Computed values

AlRh<sub>2</sub>Nb (space group P4/mmm, #123) / WC / computed band gap: 0.0 eV
NaN<sub>3</sub> (space group R-3m, #166) / rSCAN / computed band gap: 4.4 eV
rock-salt SrSe (space group Fm-3m, #225) / LAK / computed band gap: 2.9 eV; vs lab value: band gap = 3.81 eV (NaCl type, single crystal, 2 K, indirect, X conduction band to Γ valence band)
AlB<sub>2</sub>N<sub>2</sub>P (space group P3m1, #156) / HSEsol / computed band gap: 0.8 eV
half-Heusler BiNiY / HSE06 / computed band gap: 0.3 eV
O3-RhNaO<sub>2</sub>, +3% isotropic strain within the (0001) plane / GW (G0W0 from PBE) / computed band gap: 2.2 eV; vs lab value: unstrained RhNaO2 (R-3m): band gap = 1.8 eV (298 K, UV-vis diffuse reflectance)
fluorite-type BaF<sub>2</sub>, [110] axis strained by +3%, remaining dimensions unchanged / PBE / computed band gap: 6.6 eV; vs lab value: unstrained BaF2 (fluorite, Fm-3m): band gap = 10.59 eV (low temperature)
wurtzite AlN, +1% isotropic strain within the (0001) plane / GW (G0W0 from PBE) / computed band gap: 5.7 eV; vs lab value: unstrained AlN (P63mc): band gap = 6.1 eV (direct)
ScAlN2 (space group P-4m2), on the lattice of GaAlN2 / GW (G0W0 from PBE) / computed band gap: 3.1 eV
α-Ta2C (space group P-3m1) / AM05 / computed band gap: 0.0 eV; vs lab value: band gap = 0 eV (a metal, no gap)
zinc-blende GaAs (space group F-43m) / GW (G0W0 from PBE) / computed band gap: 1.3 eV; vs lab value: band gap = 1.4 eV (300 K)
ZnInSb (space group P4/nmm, #129), lattice fixed to that of NaZnSb / PBEsol+D3(BJ) / computed band gap: 0.0 eV
YKTe<sub>2</sub> (space group R-3m, #166) / GW (G0W0 from PBEsol) / computed band gap: 2.2 eV
NaCl-type NaBr, -2% [001] uniaxial strain / WC / computed band gap: 4.1 eV; vs lab value: unstrained NaBr (Fm-3m): band gap = 7.1 eV
2H-Si, +3% biaxial strain in (0001), no Poisson relaxation / GW (G0W0 from PBE) / computed band gap: 0.9 eV; vs lab value: unstrained Si (4H, P63/mmc): optical gap = 1.2 eV (single crystal)
antifluorite Li2S (space group Fm-3m), at 1.5 GPa / GW (G0W0 from PBE) / computed band gap: 5.0 eV